| compound | space group | case | functional | remark | result | observed |
|---|---|---|---|---|---|---|
| orthorhombic Pd3Cu | Cmmm | - | GGA-PBEsol | - | calculated electronic band gap 0.00 eV | - |
| rocksalt strontium oxide | Fm-3m | - | GGA-PBE | - | atomic volume 17.4 A^3/atom | volume = 17.18 Å³/atom (diffraction) |
| rhombohedral ZrTi4V2N7 | R3m | +2% (0001) biaxial strain | DFT-LDA | - | N(E) within ~0.4 eV of EF 0.577 states/eV per atom | - |
| cubic lead zirconate | Pm-3m | - | GGA-PBE | - | atomic volume 14.7 A^3/atom | PbZrO3 (Pbam): volume = 14.25 Å³/atom (300 K, diffraction) |
| tetragonal Mg4Bi2Se | P4/mmm | - | LDA (VWN) | - | N(E) within ~0.2 eV of EF 0.373 states/eV per atom | - |
| orthorhombic ordered Zr0.25Ti0.75S2 | Cmmm | - | GGA-PBE | without LO-TO splitting | highest Γ-point phonon frequency 385 1/cm | - |
| orthorhombic ordered Ta0.5Nb0.5O2 | Cmmm | - | revPBE | - | atomic volume 12.1 A^3/atom | - |
| trigonal TiMn2Pd3 | P31m | - | GGA-PBE | - | largest local magnetic moment (spin contribution) 3.720 Bohr magnetons | - |
| rhombohedral BaSnO3 (barium stannate) | R-3c | - | GGA-PBEsol | - | ΔHf -2.30 eV/atom | - |
| tetragonal GeSb2Te4 (GST124) | I-4m2 | under an applied pressure of 1.5 GPa | GGA-PBE | - | calculated electronic band gap 0.00 eV | - |
| MnFe2Ni9 | P4/mmm | +3% biaxial strain in the (110) plane | MEAM (force field) | - | E_strain 20.21 meV atom⁻¹; average in-plane normal stress (+ tensile, − compressive) 9.216 GPa | - |
| monoclinic SnWO5 | Cc | - | GGA-PBEsol | without LO-TO splitting | highest Γ-point phonon frequency 974 1/cm | - |